Q: What does SevenNet-0 (machine-learned potential) give for rhombohedral LiY₃Pd₂Zn₂ (No. 166)?
A: The elastic constant C44 is 19.46 GPa.

Q: What does SevenNet-l3i5+D3(BJ) (machine-learned potential) give for trigonal YLuO₃ (No. 156)?
A: The elastic constant C44 is 83.36 GPa, the Poisson's ratio (Hill average) is 0.368, the longitudinal speed of sound in a polycrystal is 5.085 km/s, the transverse speed of sound in a polycrystal is 2.326 km/s and the elastic Debye temperature is 331.5 K.

Q: What does PET-MAD-S 1.6+D3(BJ) (machine-learned potential) give for trigonal YGaAlN₃ (No. 156)?
A: The elastic constant C44 is 93.13 GPa.

Q: What does PET-MAD-S 1.6 (machine-learned potential) give for rhombohedral Y₄GaN₅ (No. 160)?
A: The elastic constant C44 is 29.20 GPa, the Poisson's ratio (Hill average) is 0.366, the longitudinal speed of sound in a polycrystal is 5.830 km/s, the transverse speed of sound in a polycrystal is 2.679 km/s and the elastic Debye temperature is 350.1 K.

Task: estimate the SevenNet-l3i5 (machine-learned potential) result for tetragonal Gd₂O₃ (gadolinium(III) oxide) (No. 115).
Answer: elastic constant C44 22.60 GPa, Poisson's ratio (Hill average) 0.332, longitudinal speed of sound in a polycrystal 4.798 km/s, transverse speed of sound in a polycrystal 2.404 km/s and elastic Debye temperature 314.5 K
Experiment gives Gd2O3 (C2/m) a Debye temperature of 362 K (polycrystal, from elastic constants, sonic resonance). Experiment gives Gd2O3 (cubic, Ia-3) a Poisson's ratio of 0.276 (293 K).

Q: What does PW91 give for rocksalt zirconium(III) nitride (No. 225)?
A: The elastic constant C44 is 120.4 GPa, the Poisson's ratio (Hill average) is 0.249, the longitudinal speed of sound in a polycrystal is 7.933 km/s, the transverse speed of sound in a polycrystal is 4.583 km/s and the elastic Debye temperature is 659.4 K.
In experiments on it, the C44 is 138 GPa (295 K, neutron scattering), the Poisson's ratio is 0.25 and the Debye temperature is 515 K (B1, calorimetric, computed per mole of metal atoms, not per mole of all atoms, low-temperature specific heat).

Task: estimate the PET-MAD-S 1.6 (machine-learned potential) result for tetragonal VMoC₂ (No. 123) (at the lattice parameters of VNbC₂).
Answer: elastic constant C44 106.2 GPa, Poisson's ratio (Hill average) 0.271, longitudinal speed of sound in a polycrystal 7.555 km/s, transverse speed of sound in a polycrystal 4.233 km/s and elastic Debye temperature 644.5 K

Q: What does Stillinger-Weber (force field) give for rhombohedral ordered ZnS₀.₅Te₀.₅ (No. 160)?
A: The elastic constant C44 is 28.07 GPa, the Poisson's ratio (Hill average) is 0.330, the longitudinal speed of sound in a polycrystal is 5.379 km/s, the transverse speed of sound in a polycrystal is 2.710 km/s and the elastic Debye temperature is 312.4 K.

Task: estimate the Stillinger-Weber (force field) result for trigonal Hg₃SSeTe (No. 156).
Answer: elastic constant C44 16.40 GPa, Poisson's ratio (Hill average) 0.351, longitudinal speed of sound in a polycrystal 3.005 km/s, transverse speed of sound in a polycrystal 1.440 km/s and elastic Debye temperature 157.5 K

Task: estimate the PET-OMat-S (machine-learned potential) result for hexagonal CaHfPt₁₀ (No. 191).
Answer: elastic constant C44 62.66 GPa

Task: estimate the r2SCAN result for Hf (Fm-3m).
Answer: elastic constant C44 71.19 GPa, Poisson's ratio (Hill average) 0.298, longitudinal speed of sound in a polycrystal 3.578 km/s, transverse speed of sound in a polycrystal 1.918 km/s and elastic Debye temperature 225.7 K
As measured, Hf (P63/mmc) has a Poisson's ratio of 0.3 (97.0 wt% Hf, 2.8 wt% Zr) and a longitudinal speed of sound of 3840 m/s, or 3.84 km/s (polycrystal). As measured, Hf (hcp, P63/mmc) has a transverse speed of sound of 2000 m/s. As measured, Hf (hex, P63/mmc) has a Debye temperature of 252 K.

Task: estimate the SevenNet-0 (machine-learned potential) result for trigonal MnFePd (No. 156).
Answer: elastic constant C44 51.99 GPa, Poisson's ratio (Hill average) 0.342, longitudinal speed of sound in a polycrystal 5.497 km/s, transverse speed of sound in a polycrystal 2.692 km/s and elastic Debye temperature 385.7 K

Q: What does PET-OMat-S (machine-learned potential) give for tetragonal ordered CsGe₀.₅Sn₀.₅I₃ (No. 83)?
A: The elastic constant C44 is 5.57 GPa.

Task: estimate the SevenNet-0 (machine-learned potential) result for trigonal Nb₄BCTe₂ (No. 164).
Answer: elastic constant C44 51.57 GPa

Q: What does EAM (force field) give for hexagonal TiCu (No. 187) (remark: doubtful: it relaxed to a cell whose proportions differ from the given one's by over 8%)?
A: The elastic constant C44 is 37.02 GPa, the Poisson's ratio (Hill average) is 0.345, the longitudinal speed of sound in a polycrystal is 4.795 km/s, the transverse speed of sound in a polycrystal is 2.334 km/s and the elastic Debye temperature is 316.1 K.
Measurements on Cu0.5Ti0.5 (alloy, amorphous) find a Debye temperature of 326 K (calorimetric, melt-spun ribbon, from low-temperature T^3 term, pulse calorimetry). Measurements on TiCu (amorphous) find a Poisson's ratio of 0.36 (293 K).

Q: What does rigid-ion Morse (force field) give for Mg3ZnGe2O8 (R-3m)?
A: The elastic constant C44 is 78.76 GPa, the Poisson's ratio (Hill average) is 0.286, the longitudinal speed of sound in a polycrystal is 7.796 km/s, the transverse speed of sound in a polycrystal is 4.267 km/s and the elastic Debye temperature is 651.4 K.

Q: What does PBE give for fluorite-type cobalt disilicide?
A: The elastic constant C44 is 86.43 GPa.
In the lab, it shows a C44 of 84 GPa (single crystal, 298 K, ultrasonic).

Task: estimate the SevenNet-l3i5 (machine-learned potential) result for tetragonal NaEuCd₂ (No. 123).
Answer: elastic constant C44 9.98 GPa, Poisson's ratio (Hill average) 0.273, longitudinal speed of sound in a polycrystal 2.176 km/s, transverse speed of sound in a polycrystal 1.215 km/s and elastic Debye temperature 129.6 K

Task: estimate the MACE-MPA-0 (machine-learned potential) result for tetragonal BeSeO₄ (beryllium selenate) (No. 82).
Answer: elastic constant C44 34.58 GPa, Poisson's ratio (Hill average) 0.165, longitudinal speed of sound in a polycrystal 4.837 km/s, transverse speed of sound in a polycrystal 3.064 km/s and elastic Debye temperature 420.1 K

Task: estimate the PET-MAD-S 1.6 (machine-learned potential) result for CSi3 (P3m1).
Answer: elastic constant C44 72.31 GPa, Poisson's ratio (Hill average) 0.238, Vickers hardness (empirical estimate) 10.95 GPa, longitudinal speed of sound in a polycrystal 8.760 km/s, transverse speed of sound in a polycrystal 5.136 km/s and elastic Debye temperature 694.5 K

Task: estimate the PET-MAD-S 1.6 (machine-learned potential) result for V6CN2 (P312).
Answer: elastic constant C44 141.7 GPa

Task: estimate the SevenNet-l3i5 (machine-learned potential) result for hexagonal Cr₄ZnSnC₂ (No. 187).
Answer: elastic constant C44 39.06 GPa

Q: What does MACE-MPA-0 (machine-learned potential) give for tetragonal Ag₈O₃S (No. 111) (remark: doubtful: it relaxed to a cell whose proportions differ from the given one's by over 8%)?
A: The elastic constant C44 is 3.46 GPa.

Task: estimate the PBEsol result for bcc molybdenum.
Answer: elastic constant C44 110.0 GPa, Poisson's ratio (Hill average) 0.301, longitudinal speed of sound in a polycrystal 6.601 km/s, transverse speed of sound in a polycrystal 3.524 km/s and elastic Debye temperature 471.5 K
In the lab, it shows a C44 of 109 GPa (bcc, single crystal), a Poisson's ratio of 0.32 (isotropic), a longitudinal speed of sound of 6.25 km/s (polycrystal, 295 K), a transverse speed of sound of 3350 m/s, or 3.35 km/s (bcc) and a Debye temperature of 460 K (calorimetric, natural isotopic composition).